Relaxed structures from a DFT study of I on S's site in MoS2 (R3m)

They can include metastable forms and reference structures, such as a clean host or a free molecule. Learned potentials proposed many of the starting structures, and made any amorphous part.

A periodic cell (IMo16S31, charge +1), relaxed in r2SCAN+rVV10 with forces of up to 0.10 eV/Å left:
48
Lattice="6.3508 -3.6667 -6.1949 0 7.3333 -6.1949 6.3508 3.6667 6.1949" pbc="T T T"
Mo 6.352 3.665 -12.376
I 6.351 3.666 -8.159
Mo 3.178 1.833 -6.191
Mo 6.351 1.777 -6.223
Mo 9.526 1.833 -6.19
Mo 4.716 4.61 -6.224
Mo 7.987 4.61 -6.224
Mo 6.352 7.331 -6.19
S 6.352 3.666 -4.74
S 6.353 -1.823 -4.638
S 4.773 0.916 -4.64
S 7.931 0.915 -4.64
S 3.181 3.674 -4.641
S 9.522 3.674 -4.641
S 1.6 6.408 -4.639
S 4.761 6.407 -4.639
S 7.943 6.407 -4.639
S 11.105 6.407 -4.639
S 4.74 -0.867 -1.558
S 7.964 -0.867 -1.558
S 1.621 4.536 -1.557
S 11.083 4.536 -1.558
S 3.229 7.327 -1.559
S 9.475 7.328 -1.56
S 0.001 1.823 -1.543
S 3.184 1.836 -1.542
S 6.352 1.843 -1.535
S 9.52 1.836 -1.541
S 4.772 4.578 -1.538
S 7.932 4.577 -1.538
S 6.352 7.324 -1.546
Mo 3.174 0.01 0.009
Mo 9.53 0.01 0.01
Mo 1.597 2.739 0.01
Mo 7.94 2.75 0.023
Mo 11.107 2.739 0.01
Mo 4.764 2.751 0.023
Mo 6.352 5.5 0.019
Mo 4.777 8.245 0.007
Mo 7.928 8.245 0.007
S 3.18 1.833 1.578
S 6.352 1.825 1.572
S 9.525 1.833 1.579
S 4.758 4.588 1.571
S 7.946 4.588 1.571
S 6.353 7.33 1.574
S 4.772 2.753 4.652
S 7.931 2.753 4.651

A periodic cell (IMo16S31, charge -1), relaxed in r2SCAN+rVV10 with forces of up to 0.13 eV/Å left:
48
Lattice="6.3508 -3.6667 -6.1949 0 7.3333 -6.1949 6.3508 3.6667 6.1949" pbc="T T T"
I 6.356 3.635 -8.219
Mo 4.781 -0.943 -6.173
Mo 7.923 -0.937 -6.173
Mo 3.175 1.816 -6.181
Mo 6.375 1.751 -6.154
Mo 9.51 1.812 -6.176
Mo 4.75 4.613 -6.199
Mo 7.949 4.612 -6.2
Mo 0.003 7.326 -6.183
Mo 3.182 7.321 -6.192
Mo 6.354 7.325 -6.18
Mo 9.519 7.322 -6.19
S 6.351 3.656 -4.681
S 6.352 -1.843 -4.618
S 4.76 0.898 -4.609
S 7.941 0.893 -4.594
S 3.181 3.669 -4.644
S 9.52 3.669 -4.641
S 1.6 6.406 -4.635
S 4.766 6.406 -4.619
S 7.938 6.406 -4.616
S 11.105 6.403 -4.638
S 4.76 -0.883 -1.563
S 7.944 -0.886 -1.566
S 6.352 1.817 -1.556
S 6.352 7.304 -1.566
S 7.93 10.07 -1.55
S 3.18 1.833 -1.526
S 9.52 1.833 -1.526
S 1.596 4.533 -1.549
S 11.117 4.539 -1.53
S 4.769 4.574 -1.527
S 7.931 4.57 -1.539
S 3.211 7.325 -1.531
S 9.488 7.325 -1.532
S 4.772 10.069 -1.544
Mo 4.792 2.735 0.025
Mo 7.913 2.739 0.025
Mo 6.359 5.491 0.026
Mo 4.798 8.229 0.017
Mo 7.906 8.232 0.016
S 3.183 1.818 1.571
S 6.353 1.816 1.597
S 9.519 1.82 1.573
S 4.762 4.577 1.577
S 7.943 4.576 1.584
S 6.353 7.324 1.604
S 6.352 5.478 4.632

A periodic cell (IMo16S31, charge -1, atomic moments summing to 1.7 μB), relaxed in r2SCAN+rVV10:
48
Lattice="6.3508 -3.6667 -6.1949 0 7.3333 -6.1949 6.3508 3.6667 6.1949" pbc="T T T"
I 6.35 3.678 -8.211
Mo 6.356 1.758 -6.167
Mo 4.673 4.614 -6.169
Mo 8.031 4.609 -6.171
S 6.353 -1.823 -4.661
S 6.351 3.676 -4.71
S 1.6 6.407 -4.661
S 11.105 6.406 -4.66
S 4.751 0.908 -4.622
S 7.954 0.906 -4.62
S 3.151 3.657 -4.617
S 9.552 3.658 -4.617
S 4.764 6.436 -4.621
S 7.939 6.434 -4.623
S 6.351 1.838 -1.553
S 4.768 4.58 -1.551
S 7.934 4.579 -1.552
S 3.209 7.324 -1.562
S 6.351 7.325 -1.556
S 9.493 7.325 -1.561
S 4.746 -0.889 -1.543
S 7.957 -0.89 -1.541
S 3.183 1.836 -1.547
S 9.52 1.836 -1.546
S 1.602 4.557 -1.547
S 11.102 4.557 -1.544
Mo 3.177 0.006 0.004
Mo 6.351 0.015 0.005
Mo 9.53 0.006 0.005
Mo 1.597 2.744 0.003
Mo 11.109 2.744 0.004
Mo 4.777 2.751 0.009
Mo 7.928 2.751 0.01
Mo 3.185 5.497 0.004
Mo 6.353 5.492 0.006
Mo 9.517 5.496 0.005
Mo 4.769 8.239 -0.003
Mo 7.936 8.239 -0.002
S 3.183 1.834 1.569
S 6.352 1.836 1.571
S 9.521 1.834 1.57
S 4.767 4.582 1.565
S 7.937 4.582 1.566
S 6.352 7.332 1.562
S 4.764 2.748 4.637
S 7.938 2.748 4.637
S 6.351 5.498 4.64
Mo 6.352 3.663 6.188

A periodic cell (IMo16S31, charge -3), relaxed in r2SCAN+rVV10 with forces of up to 0.12 eV/Å left:
48
Lattice="6.3508 -3.6667 -6.1949 0 7.3333 -6.1949 6.3508 3.6667 6.1949" pbc="T T T"
I 6.35 3.694 -8.215
Mo 4.775 -0.924 -6.198
Mo 7.928 -0.92 -6.201
Mo 3.18 1.848 -6.203
Mo 6.362 1.762 -6.173
Mo 9.512 1.848 -6.202
Mo 1.623 4.57 -6.208
Mo 4.634 4.606 -6.185
Mo 8.066 4.597 -6.189
Mo 11.079 4.57 -6.209
Mo 3.175 7.33 -6.193
Mo 9.534 7.331 -6.193
S 6.352 -1.831 -4.655
S 6.35 3.694 -4.733
S 1.59 6.413 -4.654
S 11.114 6.411 -4.652
S 4.754 0.911 -4.627
S 7.949 0.907 -4.62
S 3.15 3.657 -4.598
S 9.553 3.66 -4.598
S 4.764 6.436 -4.621
S 7.938 6.434 -4.627
S 4.743 -0.896 -1.561
S 7.959 -0.895 -1.556
S 3.183 1.835 -1.553
S 6.351 1.822 -1.583
S 9.52 1.835 -1.552
S 1.59 4.558 -1.569
S 4.758 4.588 -1.562
S 7.945 4.584 -1.567
S 11.116 4.559 -1.56
S 3.206 7.312 -1.617
S 6.352 7.338 -1.565
S 9.498 7.314 -1.614
Mo 6.347 0.014 -0.007
Mo 4.801 2.745 -0.005
Mo 7.903 2.745 -0.005
Mo 6.356 5.495 -0.011
S 4.763 4.591 1.545
S 7.94 4.588 1.549
S 6.351 7.35 1.538
S 3.187 1.842 1.56
S 6.352 1.83 1.576
S 9.516 1.841 1.563
S 4.762 2.745 4.616
S 7.94 2.746 4.617
S 6.35 5.494 4.616
Mo 6.349 3.664 6.176

A periodic cell (IMo16S31, charge -2, atomic moments summing to 0.9 μB), relaxed in r2SCAN+rVV10 with forces of up to 0.16 eV/Å left:
48
Lattice="6.3508 -3.6667 -6.1949 0 7.3333 -6.1949 6.3508 3.6667 6.1949" pbc="T T T"
I 6.351 3.648 -8.225
Mo 4.783 -0.941 -6.177
Mo 7.923 -0.936 -6.178
Mo 3.175 1.82 -6.184
Mo 6.365 1.756 -6.154
Mo 9.514 1.821 -6.181
Mo 4.701 4.61 -6.165
Mo 8 4.604 -6.165
Mo 3.178 7.319 -6.183
Mo 6.352 7.333 -6.179
Mo 9.529 7.319 -6.182
S 6.35 3.666 -4.683
S 6.353 -1.846 -4.624
S 4.758 0.898 -4.61
S 7.947 0.893 -4.6
S 3.161 3.655 -4.618
S 9.543 3.657 -4.616
S 1.594 6.402 -4.637
S 4.765 6.424 -4.604
S 7.938 6.423 -4.605
S 11.112 6.4 -4.638
S 6.352 1.812 -1.563
S 6.352 7.313 -1.562
S 4.767 10.066 -1.554
S 7.936 10.067 -1.556
S 4.753 -0.902 -1.546
S 7.95 -0.904 -1.544
S 3.181 1.829 -1.529
S 9.522 1.828 -1.527
S 1.59 4.542 -1.546
S 11.116 4.545 -1.535
S 4.764 4.576 -1.538
S 7.936 4.571 -1.546
S 3.2 7.319 -1.549
S 9.501 7.319 -1.548
Mo 4.8 2.735 0.016
Mo 7.906 2.737 0.017
Mo 6.358 5.487 0.015
Mo 4.776 8.23 0.01
Mo 7.929 8.231 0.011
Mo 6.352 10.987 0.004
S 3.185 1.825 1.571
S 6.352 1.82 1.597
S 9.519 1.825 1.574
S 4.764 4.576 1.57
S 7.939 4.574 1.576
S 6.352 7.329 1.583
S 6.352 5.479 4.629

A periodic cell (IMo16S31, atomic moments summing to 0.8 μB), relaxed in r2SCAN+rVV10 with forces of up to 0.21 eV/Å left:
48
Lattice="6.3508 -3.6667 -6.1949 0 7.3333 -6.1949 6.3508 3.6667 6.1949" pbc="T T T"
Mo 6.352 3.67 -12.381
I 6.352 3.668 -8.197
Mo 4.764 -0.927 -6.184
Mo 3.175 1.829 -6.191
Mo 6.355 1.764 -6.183
Mo 4.723 4.617 -6.217
Mo 7.979 4.616 -6.213
Mo 6.352 7.333 -6.192
S 6.351 3.666 -4.718
S 6.352 -1.823 -4.639
S 4.76 0.909 -4.625
S 7.944 0.908 -4.623
S 3.178 3.673 -4.646
S 9.526 3.672 -4.644
S 1.6 6.412 -4.643
S 4.763 6.411 -4.634
S 7.94 6.412 -4.633
S 11.104 6.412 -4.643
S 4.748 -0.872 -1.565
S 7.955 -0.875 -1.563
S 1.605 4.544 -1.553
S 3.222 7.332 -1.551
S 6.351 7.323 -1.557
S 9.48 7.33 -1.552
S 3.184 1.839 -1.541
S 6.352 1.836 -1.549
S 9.52 1.839 -1.54
S 11.1 4.546 -1.55
S 4.772 4.579 -1.541
S 7.931 4.578 -1.543
Mo 3.179 0.005 0.003
Mo 9.526 0.005 0.003
Mo 1.59 2.74 0.01
Mo 4.777 2.748 0.018
Mo 7.928 2.749 0.019
Mo 3.175 5.496 0.004
Mo 6.353 5.498 0.016
Mo 4.782 8.246 0.007
Mo 7.922 8.245 0.007
S 3.183 1.831 1.572
S 6.352 1.825 1.576
S 9.522 1.831 1.572
S 4.762 4.586 1.569
S 7.942 4.586 1.571
S 6.352 7.334 1.579
S 4.772 2.751 4.646
S 7.931 2.752 4.646
S 6.352 5.492 4.641

A periodic cell (IMo16S31, charge +1), relaxed in r2SCAN+rVV10 with forces of up to 0.10 eV/Å left:
48
Lattice="6.3508 -3.6667 -6.1949 0 7.3333 -6.1949 6.3508 3.6667 6.1949" pbc="T T T"
S 4.779 0.921 -7.756
S 7.927 0.92 -7.757
S 3.189 3.674 -7.756
S 9.517 3.675 -7.756
S 4.763 6.403 -7.756
S 7.943 6.404 -7.756
S 6.353 3.666 -7.654
Mo 3.191 1.839 -6.195
Mo 6.352 1.779 -6.172
Mo 9.516 1.84 -6.195
Mo 4.718 4.611 -6.173
Mo 7.988 4.611 -6.173
Mo 6.353 7.319 -6.196
S 6.353 -1.849 -4.668
S 1.577 6.421 -4.668
S 11.129 6.421 -4.667
S 4.742 0.863 -4.641
S 7.965 0.864 -4.641
S 3.124 3.672 -4.64
S 9.582 3.671 -4.64
S 4.731 6.462 -4.641
S 7.974 6.464 -4.642
I 6.353 3.665 -4.224
S 3.18 1.833 -1.585
S 6.353 1.807 -1.552
S 9.526 1.834 -1.585
S 4.742 4.597 -1.551
S 7.963 4.596 -1.551
S 6.353 7.331 -1.584
Mo 3.168 0.005 -0.026
Mo 9.538 0.005 -0.026
Mo 1.59 2.737 -0.026
Mo 4.76 2.748 -0.019
Mo 7.945 2.747 -0.019
Mo 11.115 2.737 -0.026
Mo 6.352 5.506 -0.016
Mo 4.776 8.252 -0.025
Mo 7.93 8.252 -0.025
S 3.174 1.83 1.531
S 6.352 1.836 1.539
S 9.532 1.83 1.532
S 4.766 4.581 1.54
S 7.939 4.581 1.539
S 6.354 7.337 1.535
S 4.765 2.748 4.607
S 7.94 2.748 4.607
S 6.353 5.498 4.606
Mo 6.353 3.665 6.16

A periodic cell (IMo16S31, charge -1), relaxed in r2SCAN+rVV10 with forces of up to 0.18 eV/Å left:
48
Lattice="6.3508 -3.6667 -6.1949 0 7.3333 -6.1949 6.3508 3.6667 6.1949" pbc="T T T"
S 4.773 0.919 -7.76
S 6.359 3.658 -7.683
Mo 6.422 1.758 -6.214
Mo 9.474 1.822 -6.207
Mo 4.695 4.593 -6.232
Mo 7.994 4.595 -6.181
Mo 6.362 7.319 -6.2
S 6.356 -1.851 -4.681
S 4.767 0.877 -4.686
S 3.128 3.662 -4.652
S 1.577 6.412 -4.67
S 4.736 6.428 -4.669
S 11.129 6.407 -4.682
S 7.959 0.857 -4.615
S 9.569 3.659 -4.638
S 7.969 6.443 -4.642
I 6.38 3.664 -4.17
S 4.77 -0.925 -1.574
S 7.94 -0.938 -1.583
S 3.185 1.827 -1.594
S 6.358 1.802 -1.559
S 9.51 1.829 -1.59
S 1.597 4.557 -1.622
S 7.955 4.568 -1.578
S 3.163 7.325 -1.582
S 6.349 7.313 -1.589
S 9.514 7.317 -1.582
S 4.745 4.59 -1.535
Mo 3.161 -0.009 -0.039
Mo 9.527 -0.005 -0.031
Mo 1.592 2.74 -0.038
Mo 4.77 2.729 -0.017
Mo 7.934 2.741 -0.013
Mo 11.12 2.728 -0.04
Mo 6.384 5.483 -0.012
Mo 9.498 5.493 -0.006
Mo 4.767 8.229 -0.035
Mo 7.929 8.242 -0.034
S 3.168 1.822 1.528
S 6.352 1.821 1.549
S 9.534 1.828 1.533
S 4.756 4.578 1.524
S 6.357 7.328 1.536
S 7.939 4.569 1.57
S 4.757 2.734 4.608
S 7.939 2.735 4.582
S 6.357 5.49 4.591
Mo 6.362 3.656 6.146

A periodic cell (IMo16S31, charge -1, atomic moments summing to 1.7 μB), relaxed in r2SCAN+rVV10:
48
Lattice="6.3508 -3.6667 -6.1949 0 7.3333 -6.1949 6.3508 3.6667 6.1949" pbc="T T T"
S 6.352 3.679 -7.681
Mo 3.183 1.837 -6.189
Mo 6.353 1.764 -6.223
Mo 9.523 1.837 -6.19
Mo 4.679 4.611 -6.224
Mo 8.027 4.61 -6.223
Mo 6.353 7.335 -6.186
S 6.353 -1.845 -4.672
S 4.762 0.88 -4.652
S 7.944 0.88 -4.653
S 1.578 6.419 -4.669
S 4.734 6.44 -4.656
S 7.973 6.44 -4.657
S 11.128 6.418 -4.669
S 3.138 3.67 -4.641
S 9.568 3.669 -4.642
I 6.355 3.675 -4.151
S 4.769 -0.902 -1.575
S 7.935 -0.902 -1.574
S 3.192 1.841 -1.576
S 9.512 1.841 -1.576
S 1.597 4.581 -1.58
S 11.106 4.582 -1.58
S 3.192 7.323 -1.583
S 6.352 7.319 -1.574
S 9.512 7.322 -1.582
S 6.352 1.816 -1.532
S 4.748 4.592 -1.529
S 7.956 4.592 -1.528
Mo 3.171 0.003 -0.026
Mo 9.537 0.003 -0.027
Mo 1.591 2.742 -0.028
Mo 4.773 2.749 0.005
Mo 7.934 2.75 0.005
Mo 11.116 2.742 -0.028
Mo 6.354 5.496 0.008
Mo 4.772 8.245 -0.026
Mo 7.935 8.245 -0.026
S 3.169 1.83 1.541
S 9.537 1.83 1.541
S 6.353 7.342 1.543
S 6.353 1.83 1.565
S 4.761 4.585 1.563
S 7.944 4.585 1.564
S 4.762 2.746 4.607
S 7.943 2.746 4.608
S 6.352 5.5 4.607
Mo 6.353 3.663 6.157

A periodic cell (IMo16S31, charge -3), relaxed in r2SCAN+rVV10 with forces of up to 0.16 eV/Å left:
48
Lattice="6.3508 -3.6667 -6.1949 0 7.3333 -6.1949 6.3508 3.6667 6.1949" pbc="T T T"
S 6.352 3.686 -7.678
Mo 3.186 1.836 -6.209
Mo 6.371 1.76 -6.237
Mo 9.504 1.834 -6.212
Mo 4.642 4.592 -6.231
Mo 8.057 4.584 -6.223
S 6.352 -1.849 -4.673
S 4.777 0.885 -4.664
S 7.937 0.879 -4.651
S 1.577 6.406 -4.67
S 4.734 6.426 -4.656
S 7.971 6.427 -4.66
S 11.127 6.404 -4.668
S 3.14 3.645 -4.619
S 9.566 3.641 -4.617
I 6.355 3.692 -4.158
S 4.769 -0.914 -1.589
S 7.934 -0.917 -1.58
S 3.198 1.831 -1.583
S 6.353 1.803 -1.573
S 9.509 1.831 -1.585
S 1.591 4.562 -1.609
S 4.753 4.576 -1.551
S 7.955 4.571 -1.557
S 11.115 4.573 -1.596
S 3.191 7.307 -1.62
S 6.351 7.315 -1.575
S 9.51 7.305 -1.619
Mo 3.172 -0.015 -0.03
Mo 6.348 0.001 -0.002
Mo 9.54 -0.015 -0.03
Mo 1.577 2.738 -0.039
Mo 4.801 2.731 -0.005
Mo 7.908 2.731 -0.007
Mo 11.13 2.735 -0.04
Mo 6.36 5.477 -0.003
Mo 4.738 8.224 -0.033
Mo 7.965 8.225 -0.032
S 3.172 1.828 1.535
S 9.537 1.828 1.535
S 4.754 4.584 1.547
S 6.352 7.332 1.534
S 6.353 1.812 1.577
S 7.951 4.578 1.554
S 4.761 2.731 4.593
S 7.942 2.733 4.596
S 6.353 5.481 4.586
Mo 6.348 3.653 6.149

A periodic cell (IMo16S31, charge -2, atomic moments summing to 0.9 μB), relaxed in r2SCAN+rVV10:
48
Lattice="6.3508 -3.6667 -6.1949 0 7.3333 -6.1949 6.3508 3.6667 6.1949" pbc="T T T"
S 6.351 3.669 -7.682
Mo 6.403 1.751 -6.227
Mo 9.484 1.827 -6.195
Mo 4.66 4.596 -6.242
Mo 8.028 4.593 -6.217
Mo 6.365 7.325 -6.191
S 6.356 -1.853 -4.676
S 4.772 0.879 -4.673
S 1.58 6.408 -4.663
S 4.735 6.424 -4.668
S 11.128 6.406 -4.676
S 7.947 0.864 -4.623
S 3.138 3.657 -4.636
S 9.562 3.659 -4.629
S 7.974 6.429 -4.65
I 6.36 3.665 -4.148
S 4.77 -0.908 -1.58
S 7.937 -0.919 -1.583
S 3.194 1.83 -1.584
S 9.51 1.83 -1.584
S 1.598 4.556 -1.612
S 11.11 4.582 -1.57
S 3.182 7.313 -1.596
S 6.349 7.309 -1.574
S 9.502 7.307 -1.598
S 6.357 1.807 -1.538
S 4.745 4.589 -1.519
S 7.957 4.572 -1.549
Mo 3.164 -0.011 -0.031
Mo 9.53 -0.009 -0.027
Mo 1.598 2.737 -0.03
Mo 4.776 2.735 0.001
Mo 7.938 2.74 0.005
Mo 11.117 2.73 -0.033
Mo 6.379 5.481 0.007
Mo 9.509 5.497 0.003
Mo 4.758 8.227 -0.03
Mo 7.941 8.234 -0.027
S 3.172 1.82 1.543
S 9.54 1.822 1.546
S 4.755 4.583 1.549
S 6.352 7.332 1.541
S 6.355 1.819 1.565
S 7.947 4.571 1.581
S 4.76 2.735 4.61
S 7.942 2.733 4.591
S 6.356 5.49 4.603
Mo 6.363 3.651 6.152

A periodic cell (IMo16S31, atomic moments summing to 0.8 μB), relaxed in r2SCAN+rVV10 with forces of up to 0.23 eV/Å left:
48
Lattice="6.3508 -3.6667 -6.1949 0 7.3333 -6.1949 6.3508 3.6667 6.1949" pbc="T T T"
S 3.186 3.671 -7.752
S 6.35 3.669 -7.673
Mo 3.19 1.837 -6.194
Mo 6.354 1.77 -6.207
Mo 9.515 1.836 -6.196
Mo 4.721 4.618 -6.174
Mo 7.985 4.616 -6.188
Mo 6.351 7.324 -6.19
S 6.354 -1.845 -4.664
S 1.575 6.42 -4.667
S 11.129 6.419 -4.668
S 4.758 0.876 -4.646
S 7.95 0.875 -4.646
S 3.126 3.672 -4.645
S 9.576 3.675 -4.649
S 4.736 6.462 -4.634
S 7.968 6.454 -4.64
I 6.347 3.691 -4.18
S 4.765 -0.926 -1.565
S 7.938 -0.923 -1.569
S 3.185 1.836 -1.579
S 6.353 1.807 -1.552
S 9.521 1.836 -1.58
S 1.585 4.579 -1.575
S 11.119 4.581 -1.575
S 3.172 7.336 -1.56
S 6.354 7.324 -1.588
S 4.745 4.59 -1.547
S 7.962 4.591 -1.546
Mo 3.172 0.003 -0.024
Mo 9.536 0.001 -0.027
Mo 1.586 2.74 -0.027
Mo 4.774 2.742 -0.011
Mo 7.935 2.744 -0.01
Mo 11.123 2.739 -0.027
Mo 6.356 5.5 -0.011
Mo 7.926 8.249 -0.026
Mo 4.78 8.25 -0.028
S 3.174 1.832 1.534
S 9.535 1.829 1.533
S 4.766 4.582 1.544
S 7.941 4.581 1.547
S 6.351 7.336 1.542
S 6.354 1.83 1.556
S 4.765 2.747 4.605
S 7.941 2.747 4.609
S 6.353 5.497 4.601
Mo 6.351 3.668 6.159

A periodic cell (IMo32S63, charge +1), relaxed in r2SCAN+rVV10:
96
Lattice="-12.7017 0 0 -6.3508 -11 0 -6.3508 -3.6667 12.3898" pbc="T T T"
Mo -19.053 -11 0.021
Mo -15.877 -11.001 0.026
Mo -9.526 -11.001 0.026
Mo -14.291 -8.251 0.035
Mo -11.112 -8.252 0.035
Mo -17.465 -8.25 0.026
Mo -7.938 -8.25 0.026
Mo -12.702 -5.498 0.035
Mo -9.517 -5.495 0.04
Mo -6.351 -5.501 0.03
Mo -3.184 -5.495 0.039
Mo -14.29 -2.75 0.026
Mo -11.114 -2.75 0.026
Mo -7.939 -2.75 0.03
Mo -4.763 -2.75 0.03
Mo -6.351 -0.011 0.039
S -15.88 -9.169 1.582
S -12.702 -9.17 1.589
S -9.523 -9.169 1.582
S -6.351 -9.17 1.578
S -14.292 -6.415 1.589
S -11.111 -6.415 1.589
S -7.933 -6.42 1.587
S -4.768 -6.42 1.587
S -12.702 -3.663 1.582
S -9.527 -3.66 1.587
S -6.351 -3.667 1.583
S -3.175 -3.661 1.587
S -11.117 -0.915 1.578
S -7.944 -0.92 1.586
S -4.758 -0.92 1.587
S -1.585 -0.915 1.578
S -15.878 -10.994 4.641
S -12.702 -11.005 4.627
S -9.525 -10.994 4.641
S -17.46 -8.254 4.641
S -7.944 -8.255 4.641
S -14.287 -8.249 4.626
S -11.117 -8.249 4.626
S -15.881 -5.498 4.626
S -12.702 -5.504 4.626
S -9.523 -5.498 4.626
S -6.351 -5.504 4.638
S -14.283 -2.753 4.641
S -11.121 -2.753 4.641
S -7.942 -2.749 4.638
S -4.76 -2.749 4.638
S -19.052 -11 4.734
Mo -17.417 -10.056 6.218
Mo -14.276 -10.079 6.184
Mo -11.127 -10.079 6.184
Mo -7.986 -10.056 6.218
Mo -15.866 -7.325 6.184
Mo -12.701 -7.334 6.182
Mo -9.537 -7.325 6.184
Mo -6.351 -7.336 6.195
Mo -14.291 -4.598 6.184
Mo -11.112 -4.598 6.184
Mo -7.94 -4.585 6.188
Mo -4.762 -4.585 6.188
Mo -12.702 -1.888 6.219
Mo -15.875 -1.833 6.195
Mo -9.528 -1.833 6.195
Mo -6.351 -1.833 6.188
S -12.702 -11 7.743
S -14.28 -8.245 7.742
S -11.123 -8.245 7.742
S -15.876 -5.501 7.743
S -12.702 -5.511 7.742
S -9.527 -5.501 7.743
S -6.351 -5.497 7.745
S -7.935 -2.753 7.745
S -4.767 -2.753 7.745
S -15.824 -10.999 7.751
S -9.579 -10.999 7.752
S -17.437 -8.205 7.751
S -7.966 -8.205 7.751
S -14.314 -2.797 7.752
S -11.089 -2.797 7.752
I -19.052 -11 8.168
S -19.053 -12.855 10.887
S -22.226 -12.832 10.863
S -15.879 -12.832 10.863
S -12.702 -12.831 10.859
S -20.658 -10.073 10.887
S -17.446 -10.073 10.887
S -14.288 -10.08 10.866
S -11.116 -10.079 10.866
S -19.053 -7.335 10.863
S -15.873 -7.334 10.866
S -12.702 -7.333 10.866
S -9.53 -7.334 10.866
S -17.463 -4.585 10.859
S -14.287 -4.587 10.866
S -11.117 -4.587 10.866
S -7.941 -4.585 10.859

A periodic cell (IMo32S63, charge -1, atomic moments summing to 1.7 μB), relaxed in r2SCAN+rVV10:
96
Lattice="-12.7017 0 0 -6.3508 -11 0 -6.3508 -3.6667 12.3898" pbc="T T T"
Mo -19.053 -11.001 0.023
Mo -15.878 -11.001 0.033
Mo -9.527 -11.002 0.034
Mo -17.466 -8.251 0.033
Mo -7.938 -8.251 0.033
Mo -6.351 -5.5 0.036
Mo -14.291 -2.751 0.034
Mo -11.115 -2.751 0.034
Mo -7.938 -2.752 0.036
Mo -4.764 -2.751 0.036
Mo -12.702 -11.011 0.053
Mo -14.289 -8.251 0.057
Mo -11.115 -8.251 0.057
Mo -15.885 -5.496 0.053
Mo -12.702 -5.501 0.058
Mo -9.518 -5.496 0.054
S -15.885 -9.172 1.595
S -12.702 -9.175 1.612
S -9.519 -9.172 1.595
S -6.351 -9.173 1.585
S -14.296 -6.414 1.613
S -11.108 -6.414 1.613
S -7.931 -6.422 1.595
S -4.772 -6.422 1.595
S -12.702 -3.659 1.596
S -9.526 -3.658 1.595
S -6.351 -3.667 1.591
S -3.177 -3.659 1.596
S -11.119 -0.915 1.585
S -7.947 -0.923 1.595
S -4.757 -0.923 1.595
S -1.584 -0.915 1.585
S -15.862 -11.01 4.617
S -12.702 -11.012 4.621
S -9.542 -11.011 4.615
S -14.289 -8.251 4.618
S -11.115 -8.251 4.617
S -17.464 -8.234 4.617
S -7.938 -8.235 4.616
S -15.886 -5.497 4.622
S -12.702 -5.503 4.617
S -9.517 -5.497 4.62
S -6.351 -5.499 4.634
S -14.306 -2.762 4.614
S -11.098 -2.76 4.615
S -7.936 -2.753 4.634
S -4.767 -2.754 4.634
S -19.052 -11.001 4.705
Mo -14.28 -10.085 6.172
Mo -11.122 -10.086 6.171
Mo -17.398 -10.044 6.166
Mo -8.007 -10.048 6.163
Mo -15.873 -7.327 6.172
Mo -12.701 -7.335 6.169
Mo -9.53 -7.327 6.17
Mo -6.349 -7.329 6.187
Mo -14.295 -4.592 6.171
Mo -11.109 -4.593 6.17
Mo -7.935 -4.583 6.186
Mo -4.768 -4.583 6.186
Mo -12.705 -1.914 6.162
Mo -9.521 -1.838 6.187
Mo -6.351 -1.84 6.186
Mo -3.18 -1.839 6.187
S -15.843 -10.995 7.734
S -12.701 -10.998 7.734
S -9.56 -10.996 7.733
S -17.442 -8.225 7.735
S -14.283 -8.248 7.726
S -11.118 -8.248 7.725
S -7.962 -8.227 7.732
S -15.874 -5.503 7.734
S -12.701 -5.507 7.725
S -9.529 -5.503 7.733
S -6.351 -5.501 7.744
S -14.301 -2.784 7.733
S -11.105 -2.784 7.731
S -7.938 -2.753 7.745
S -4.764 -2.752 7.744
I -19.051 -11 8.258
S -19.053 -12.853 10.906
S -22.219 -12.828 10.873
S -15.888 -12.829 10.873
S -12.702 -12.83 10.863
S -20.656 -10.075 10.906
S -17.449 -10.075 10.907
S -14.292 -10.08 10.873
S -11.113 -10.08 10.873
S -19.053 -7.346 10.873
S -15.875 -7.337 10.873
S -12.702 -7.334 10.868
S -9.53 -7.337 10.872
S -17.462 -4.587 10.862
S -14.286 -4.585 10.873
S -11.119 -4.585 10.872
S -7.943 -4.587 10.862
